Compound & Symmetry & Case & Functional & Remark & Result & lab value \\
\hline
KRb3I4Br2Cl2 & P1 & - & GGA-PBEsol & - & G_VRH 3.92 GPa; aggregate Young's modulus Y (VRH) 10.41 GPa; highest Γ-point phonon frequency of the simulation cell 186.9 1/cm; formation energy referenced to the Cm phases of Rb2I2BrCl and K2I2BrCl 4.171 meV/atom; Poisson's ratio (Hill) 0.329; longitudinal sound velocity vl (polycrystalline) 2.107 km/s & - \\
K4SiGeSb4 & I222 & - & LDA & - & lowest ω_opt(Γ) (< 0 if imaginary) 44.77 1/cm & - \\
MgHg2ZnTe4 & P3m1 & +1.12% shear, axes [11-20] and [0001] & PET-OMat-S (machine-learned potential) & - & lowest ω_opt(Γ) (< 0 if imaginary) 19.44 1/cm & - \\
CaNb2O6 & C2/m & +0.5% biaxial strain in the (001) plane & GGA-PBEsol & without LO-TO splitting & highest optical phonon frequency at Γ 847 1/cm & unstrained CaNb2O6 (Pbcn): highest zone-centre phonon 904 cm⁻¹ (powder, FT-Raman at room temperature) \\